Simulation summary

When K3SrF5 (space group P21/m) is calculated with r2SCAN, the theoretical VBM–CBM gap is 6.4 eV.

When LiCrO2 (space group Fd-3m) is calculated with r²SCAN+U, the V/N is 9 Å^3/atom. Measurements on LiCrO2 (R-3m) find a volume of 8.76 Å³/atom (diffraction).

We ran r²SCAN+U on SrYCuFeO₅ (space group P4mm, no. 99) and found that its V/N is 12 Å^3/atom.

We ran r²SCANh on KLiO2 (space group Cmme) and found that its E_form is -1.3 eV/atom.

We ran r²SCAN+rVV10 on the (10-10) face of cinnabar-type HgSe and found that its surface energy σ is 0.3 J m⁻².

When the (102) face of BaMgSbF (space group P4/nmm, no. 129) is calculated with r2SCAN, the surface energy σ is 0.5 J m⁻².

We ran r2SCAN on Mn₂IrPd₂Be (space group Pm, no. 6) and found that its net magnetization is 0.0 μB per atom.

When FePd6Sn (space group Fm-3m) is calculated with r2SCAN, the net magnetization is 0.0 μB per atom.

When FeScTaO5 (space group Cc) is calculated with r²SCAN+U, the mass density is 6.33 g cm⁻³ and the energy above the convex hull of competing phases is 35 meV per atom.

When Na₈Sn₄O₁₁ (space group P1, no. 1) is calculated with the RPA on the volume (on PBEsol's orbitals), the RPA atomic volume is 12.72 Å^3/atom.

When VCr₂As₃ (space group P6₃/mcm, no. 193) is calculated with r2SCAN, the mass density is 6.30 g cm⁻³, the energy above the convex hull of competing phases is 19 meV per atom, the cohesive energy is 3.85 eV/atom and the N(E_F) is 0.47 per eV per atom.

When BaLa₅Ga₃ (space group Pnma, no. 62) is calculated with r2SCAN, the V/N is 33 Å^3/atom.